Simulation summary

Cr8NbTa3 (P-4m2); DFT-r2SCAN (remark: without LO-TO splitting); top optical phonon 415 cm-1
Ca2RbCsAsSb (P4mm); DFT-r2SCAN (remark: without LO-TO splitting); top optical phonon 209 cm-1
PbCs2Cl2At2 (I4/mmm), -2% uniaxial strain along [110]; DFT-r2SCAN (remark: without LO-TO splitting); top optical phonon 124 cm-1
B2 InPd, +2% biaxial strain in the (111) plane; DFT-PBEsol (remark: without LO-TO splitting); top optical phonon 160 cm-1
CdPb3Se2Te2 (R3m), on the lattice of Hg3CdSe2Te2; DFT-PBEsol (remark: without LO-TO splitting); top optical phonon 167 cm-1
SrAg2Ga (R-3m), +1.6% uniaxial strain along [1-100], other dimensions held; SevenNet-0 (machine-learned potential) (remark: without LO-TO splitting); top optical phonon 126 cm-1
Gd2S3-type Sc2O3 (Pnma); r2SCAN+D3(BJ)-ATM (remark: without LO-TO splitting); top optical phonon 687 cm-1; vs measured: Sc2O3 (Ia-3): highest zone-centre phonon = 669 cm⁻¹ (powder, Raman)
Cu2TeBr6 (R-3), +2.4% uniaxial strain along [1-100]; HSE06+D3 (remark: without LO-TO splitting); top optical phonon 193 cm-1
C15 LaRh2 (Fd-3m); MACE-MPA-0 (machine-learned potential) (remark: without LO-TO splitting); top optical phonon 214 cm-1
BiLaO3 (R-3); DFT-r2SCAN (remark: without LO-TO splitting); top optical phonon 566 cm-1
Zn3Cd2S4Se (I-4m2); DFT-r2SCAN (remark: without LO-TO splitting); top optical phonon 316 cm-1
CsAgPbF6 (P312), on the lattice of CsNaPbF6; DFT-r2SCAN (remark: without LO-TO splitting); top optical phonon 498 cm-1
Zn2La3Ba (P4mm); DFT-r2SCAN (remark: without LO-TO splitting); top optical phonon 125 cm-1
AlInPAs (P222_1); DFT-r2SCAN (remark: without LO-TO splitting); top optical phonon 393 cm-1
PdAu2Zn2 (R-3m), -1.5% biaxial strain in the (0001) plane; DFT-r2SCAN (remark: without LO-TO splitting); top optical phonon 194 cm-1
WSi (P4/nmm); PET-MAD-S 1.6 (machine-learned potential) (remark: without LO-TO splitting); top optical phonon 366 cm-1